Crystal	Symmetry	Functional	Calculated band-gap energy [eV]	lab value
TlBa₂CuO₅	No. 123	r²SCAN	0.00	-
Cu₂ZrTeSeS	No. 12	HSE06	0.56	-
ThTaN3	Pm-3m	HSE06	0.90	-
RbAgInF6	C2	HSE06	2.88	-
CsNp(PO₄)₂	No. 147	HSE06	3.07	-
CrO(SeO₄)	No. 2	HSE06	1.07	-
AcCoIrO₆	No. 149	HSE06	1.59	-
PdSeO3	P21/m	HSE06	2.84	PdSeO3 (P21/m): optical gap = 2.71 eV (nanostructure, 2 layers, UV-vis absorption)
BiSeBr	No. 62	GW (G0W0@r2SCAN)	2.45	band gap = 1.5 eV (experimental value quoted from Springer Materials)
Rh₄CuZn₃	No. 139	r²SCAN	0.00	-
Al₃H₇S	No. 156	HSE06	4.75	-
HfCo4Ni	F-43m	HSE06	0.00	-
ZrTeS	C2/m	HSE06	0.25	-
CrTeS	No. 156	HSE06	0.00	-
Li3Mn2Cl8	C2/m	HSE06	0.00	-
C₂₆H₄₀FeN₂O₂	No. 2	HSE06	5.02	-